First-principles data

HLE16 gives a neutral native Au interstitial in RbAuI4O12 (space group P1) (periodic cell with 36 atoms) a total magnetic moment per cell of 1 μB and a highest spin moment of any atom of 0.409 μB.
PBEsol+DMFT predicts that NiNb2S6 (space group C2/m) has a maximum long-time d-shell magnetic moment in the paramagnetic phase of 0.021 μB and a largest instantaneous d-shell magnetic moment of 1.647 μB.
PBEsol+DMFT gives rhombohedral BiFeO3 (space group R3c) a maximum long-time d-shell magnetic moment in the paramagnetic phase of 4.685 μB and a largest instantaneous d-shell magnetic moment of 4.713 μB.
PBEsol gives the TaVGe(100) surface (space group P4/nmm) (film thickness 8.9 Å) an electron work function of 4.35 eV.
PBEsol predicts that the TaNb5Mo6(001) surface (space group Immm) (film thickness 13.5 Å) has an electronic density of states near the Fermi level (within about 0.2 eV) of 0.853 states/eV per atom.
r2SCAN gives In2Bi3Sb (space group P-6m2) a crystal density of 8.875 g/cm^3, an average nearest-neighbor distance of 3.238 Å, an average distance from Bi to its 11 nearest neighbors of 3.493 Å and an average distance from Sb to its 11 nearest neighbors of 3.486 Å.
PBEsol gives Sc11Ti2Cu13O26 (space group P1) (two solute atoms far from each other) (remark: doubtful: the cells may differ in a second way, such as a distortion that only some of them made, so their differences needn't come from the stated change) a pair interaction energy (negative = attractive) of -0.021 eV.
r2SCAN predicts that CsLiI2 (space group Immm) has an atomic volume of 43.0 Å³/atom.
HSE06 predicts that a neutral Sn vacancy defect in La2FeSnO6 (space group R-3) (40-site supercell, all Δμ = 0 relative to the elemental phases) (remark: not the ground state) has a defect formation enthalpy ΔHf of 0.95 eV.
r2SCAN gives Cs substituting for Ba (12-fold site) in Ba3SrNb2O9 (space group P-3m1) (1 in 9) a lattice parameter a of 6.042 Å, a c of 7.432 Å, an avg. dopant–NN distance (12 neighbors) of 3.124 Å and a per-atom volume change ΔV/V0 of -0.022 %.
PBEsol predicts that the ZrAuZn2(110) surface (space group Fm-3m) (film thickness 9.0 Å) (remark: doubtful) has an electronic density of states near the Fermi level (within about 0.2 eV) of 0.477 states/eV per atom.
r2SCAN predicts that the (110) surface of Sr4Mg3Al (space group P4/mmm) (8.6 Å film) has an electron work function of 2.86 eV.
HSE12s gives Mn2CoS2O4 (space group Cm) a theoretical band gap of 0.00 eV.
r2SCAN+rVV10 gives CdPbAsSb (space group Cc) (remark: doubtful: it includes the strain energy of another functional's geometry) a ΔHf of 0.02 eV per atom.
rMGGAC predicts that the RuAl2(101) surface (space group I4/mmm) (film thickness 11.7 Å) has an electron work function of 4.41 eV.
TM predicts that Sr2Mg6Zn3 (space group P-62m) has an electronic density of states near the Fermi level (within about 0.4 eV) of 0.597 states/eV per atom.
HISS predicts that Cd2HgS2Te (space group Imm2) has an effective mass of electrons of 0.12 m₀.
In the lab, undoped SiC (4H, P63mc) shows a band gap of 3.26 eV (indirect). HSE06 predicts that Nb substituting for Si (site 1 of 2) in 4H-SiC (space group P63mc) (1 in 16) has a theoretical maximum bandgap in the neighbourhood of the Fermi energy of 2.368 eV, a theoretical energy separation between the highest filled and lowest empty states of 0.000 eV, a total magnetic moment per cell of 1 μB and a highest spin moment of any atom of 0.433 μB.
PBEsol gives Ba3Ge4 (space group Immm) an electronic density of states near the Fermi level (within about 0.2 eV) of 0.558 states/eV per atom.
r2SCAN+rVV10 gives neutral antisite Se on the Ni sublattice in RhNi3Se8 (space group P-3m1) (periodic cell with 36 atoms) an electronic density of states near the Fermi level (within about 0.4 eV) of 0.377 states/eV per atom.
r2SCAN+D3(BJ)-ATM predicts that Rb2AgBiCl6 (space group I4/m) has a ΔHf of -1.59 eV per atom.
PBEsol gives Sc2NiAs (space group Amm2) a ΔHf of -0.95 eV per atom.
LDA predicts that the Cd4ZnSeTe4(11-20) surface (space group R3m) (film thickness 6.7 Å) (remark: doubtful: it includes the strain energy of another functional's geometry) has a specific surface energy of 0.41 J m-2.
Experimentally, bulk YNbO4 (C2/c) has a band gap of 4.4 eV (transmittance). HSE06 gives the YNbO4(010) surface (space group P2/c) (film thickness 16.2 Å) a theoretical band gap of 4.74 eV.
r2SCAN+SOC gives the neutral Li interstitial in BaOsTeO6 (space group P312) (periodic cell with 27 atoms) (remark: doubtful: the moment doesn't fit the electron count, so bands are partly filled on this k-mesh) a theoretical maximum bandgap in the neighbourhood of the Fermi energy of 0.563 eV and a theoretical energy separation between the highest filled and lowest empty states of 0.015 eV.
HSE06 gives Fe5Al3B2 (space group P4/mbm) (remark: doubtful) a ΔHf of -0.02 eV per atom.
TM gives the Zr2Ti3Si4(010) surface (space group P21/c) (film thickness 6.8 Å) an electron work function of 3.30 eV.
HSE06 predicts that the Li2BaCaP2(11-20) surface (space group P-3m1) (film thickness 4.4 Å) has an electron affinity (EA) of 2.05 eV.
PBEsol gives the HfAu5(100) surface (space group C2/m) (film thickness 17.6 Å) (remark: doubtful) an electronic density of states near the Fermi level (within about 0.2 eV) of 0.451 states/eV per atom.
r2SCAN gives the Li2Ba2PSb(11-20) surface (space group P-6m2) (film thickness 9.4 Å) a specific surface energy of 0.66 J m-2.
Experiment gives undoped Cu3V2O8 (P-1) a band gap of 2.18 eV (powder, diffuse reflectance). GW (G₀W₀@r2SCAN) gives an Ag dopant on a Cu site (5-fold site) in α-Cu3V2O8 (1 out of 6) (remark: doubtful) a theoretical maximum bandgap in the neighbourhood of the Fermi energy of 1.378 eV.
PET-MAD-S 1.6 (machine-learned potential) predicts that AgZn2GaS4 (space group I-42m) has a lowest optical-branch frequency at the BZ center (negative for an imaginary mode) of 57.99 cm^-1.